BeTe2Zn (space group Pmn21) by PBEsol → electron effective mass 0.37 m₀
IrRhV (space group P63/mmc) by HSE06 → bulk elastic modulus 312 GPa
BeCd2S4Zn (space group R3m), +2.4% strain along the [11-20] axis, no transverse cell relaxation by HSE06 → calculated minimum direct band gap 2.568 eV
rhombohedral Bi2Se3 (space group R-3m), +1.2% uniaxial strain along [11-20] by rVV10 → volume per atom 30.1 A^3/atom [lab value: unstrained Bi2Se3 (R-3m): volume = 28.38 Å³/atom (diffraction)]
CoGeIrTi (space group I-4m2), +2% strain along the [001] axis, no transverse cell relaxation by HSE06 → calculated energy gap 0.00 eV
KBeAs (space group P-6m2) by HLE16 → electron effective mass 0.62 m₀
Pt2S3Se3Ti (space group Cm) by r2SCAN+D3(BJ) (remark: doubtful) → hole effective mass (harmonic mean over directions) 0.499 m₀
AgGa3 (space group P4/mmm) by HSEsol+SOC → calculated energy gap 0.00 eV
Ba2CaO3 (space group Immm) by r2SCAN → volume per atom 18.7 A^3/atom
Ge3Sn (space group R3m), -0.5% equibiaxial strain in (0001) by r2SCAN → lattice parameter a 4.160 Å, unit-cell parameter c 20.55 Å, density 5.446 g cm⁻³, mean nearest-neighbour distance 2.505 Å, smallest first-neighbour distance of germanium 2.454 Å, longest Ge–X distance (X = first-shell neighbor) 2.653 Å
C2Cl4S2 (space group P21/c) by GW (G₀W₀@HSE06) → calculated minimum direct band gap 5.924 eV
In2Al3P2As3 (space group R3m) by GFN1-xTB (tight binding) → Hill shear modulus 14.55 GPa, Hill-averaged Young's modulus 40.58 GPa, single-crystal elastic constant C11 95.98 GPa, single-crystal elastic constant C12 48.22 GPa, single-crystal elastic constant C13 43.54 GPa, single-crystal elastic constant C33 114.5 GPa